Computed values

When PdCrO2 (R-3m) is measured, the ordered moment is 2.2 μB (delafossite, single crystal, for Cr, 2 K, single-crystal neutron diffraction). At the GGA-PBEsol level, delafossite PdCrO₂ shows a spin moment of Cr of 2.10 μB.
In experiments on KMnF3 (Pm-3m), the ordered moment is 5.1 μB (perovskite, for Mn, neutron diffraction). At the optB88-vdW level, cubic perovskite KMnF₃ shows a spin moment of Mn of 4.11 μB.
In the lab, SnO2 (P42/mnm) shows a band gap of 3.5 eV (n-type electrode). At the vdW-DF2 level, rutile SnO₂ shows a calculated band gap of 0.19 eV.
In the lab, Si (Fd-3m) shows a volume of 20.02 Å³/atom (diffraction). According to revPBE, diamond cubic Si has a volume of 20.7 Å³/atom.
At the r²SCAN0 level, full-Heusler Ru₂TiGe shows a calculated least direct gap of 1.67 eV.
When VB2 (P6/mmm) is measured, the bulk modulus is 286 GPa. At the PBE+D3 level, AlB2-type VB₂ in P6/mmm, hexagonal shows a bulk modulus of 302 GPa.
Measurements on TbN (Fm-3m) find a bulk modulus of 176 GPa (high-pressure X-ray powder diffraction to 43 GPa). According to HSE06, cubic TbN in Fm3̄m, cubic has a bulk modulus of 171 GPa.
In experiments on Ba3InS4Cl (I4/mcm), a = 8.361, c = 14.381 Å (296 K, diffraction). At the optB86b-vdW level, Ba3InS4Cl in I4/mcm shows a lattice constant a of 8.311 Å and a lattice constant c of 14.418 Å.
At the B3LYP level, orthorhombic Sr₂Si₅N₈ in Pmn2₁, orthorhombic shows an energy of formation of -1.24 eV/atom.
As measured, CaCO3 (R-3c) has a formation enthalpy of -1207 kJ/mol (marble (calcite), 298 K). According to GGA-PBE, calcite CaCO₃ has an energy of formation of -2.27 eV/atom.
Experimentally, CdCr2S4 (Fd-3m) has a net moment of 0.857 μB/atom (at 2 K, by SQUID magnetometry, on a single crystal). At the optB88-vdW level, spinel CdCr2S4 in Fd-3m shows a net moment of 0.86 μB/atom.
Measurements on TiBr2 (P-3m1) find a formation enthalpy of -405.4 kJ/mol, or -1.401 eV/atom (298.15 K). At the GGA-PBE level, trigonal TiBr₂ in P3̄m1, trigonal shows an energy of formation of -1.09 eV/atom.
Experimentally, Bi2Se3 (R-3m) has a = 4.14, c = 28.701 Å (rhombohedral, 300 K, hexagonal setting, powder XRD). At the revPBE+D3 level, rhombohedral Bi₂Se₃ in R3̄m, rhombohedral shows a lattice constant a of 4.120 Å and a lattice constant c of 28.137 Å.
At the rev-vdW-DF2 level, K3Nb2AsSe11 in Cc shows an energy of formation of -0.73 eV/atom.
At the r²SCAN level, monoclinic RbInS₂ in C2/c, monoclinic shows a cohesive energy of 3.44 eV per atom.
At the GGA-PBEsol level, monoclinic WCl₄ in C2/m, monoclinic shows a net moment of 0.00 μB/atom.
Experiment gives Al2O3 (R-3c) a volume of 8.48 Å³/atom (diffraction). According to AFQMC, alpha-Al₂O₃ (single point on the r2SCAN geometry) (remark: in a supercell of 10 atoms, carried to the infinite crystal by the RPA) has a volume of 8.6 Å³/atom.
Experiment gives AlN (F-43m) a band gap of 5.4 eV (zincblende, 298 K). At the r²SCAN-L level, zinc blende AlN shows a calculated band gap of 3.68 eV.
In experiments on CsCdAuS2 (orthorhombic), the band gap is 3.06 eV. At the HISS level, orthorhombic CsCdAuS₂ in Cmme, orthorhombic (geometry optimized at the r²SCAN+rVV10 level) shows a calculated band gap of 3.35 eV.
When SrAl2O4 (P21) is measured, the volume is 13.71 Å³/atom (diffraction). At the r²SCAN+rVV10 level, monoclinic SrAl₂O₄ shows a volume of 13.5 Å³/atom.
In experiments on BaGa4Se7 (Pc), the band gap is 2.73 eV. At the MS2 level, monoclinic BaGa₄Se₇ in Pc, monoclinic shows a calculated least direct gap of 2.03 eV.
In the lab, MgFe2O4 (Fd-3m) shows a static permittivity of 9.66 (298 K, at 4.5 GHz, quenched from 1200 C). According to HSEsol, orthorhombic MgFe₂O₄ in Imma, orthorhombic has a static permittivity of 14.0.
Experiment gives BaO (Fm-3m) a band gap of 4.0 eV (rocksalt). According to r²SCANh, B1 BaO has a calculated band gap of 3.11 eV.
At the r²SCAN+rVV10 level, Sc5Si3 in P63/mcm shows a cohesive energy of 5.27 eV per atom.
When TlAgSe2 (P-31m) is measured, a = 9.7, c = 8.25 Å (diffraction). According to OFR2, TlAgSe2 in P-31m has a lattice constant a of 10.192 Å and a lattice constant c of 7.335 Å.
Experiment gives FeGe (P213) a saturation moment per atom of 0.5 μB (B20, bulk, field-saturated helimagnet). According to HSEsol, cubic FeGe (remark: in its own antiferromagnetic order) has a net moment of 0.00 μB/atom.
Experimentally, BeSe (F-43m) has a smallest direct gap of 5.5 eV (zincblende, direct gap at zone centre). At the vdW-DF-cx level, zinc blende BeSe shows a calculated least direct gap of 4.22 eV.
In experiments on TmZn (Pm-3m), the volume is 21.70 Å³/atom (diffraction). At the PBEsol, at 300 K with vibrations, on the crystal relaxed again in that level, CsCl-type TmZn shows a volume of 20.9 Å³/atom.
At the rVV10 level, cubic TlMnCl₃ shows a volume of 24.9 Å³/atom.
According to GGA-PBE, FeO in Fm-3m (remark: in its own antiferromagnetic order) has a net moment of 0.00 μB/atom.
As measured, ErPt3 (Pm-3m) has a formation enthalpy of -370 kJ/mol (give or take 0.019, by direct synthesis calorimetry). According to rev-vdW-DF2, cubic ErPt₃ in Pm3̄m, cubic has an energy of formation of -1.09 eV/atom.
When C (Fd-3m) is measured, the refractive index is 2.417 (diamond, average index). When C (graphite, P63/mmc) is measured, the size of the birefringence is 0.5 (single crystal). At the revPBE+D3 level, cubic C in Fd3̄m, cubic (remark: of the electrons alone, at long wavelengths) shows a refractive index of 2.42 and a birefringence of 0.000.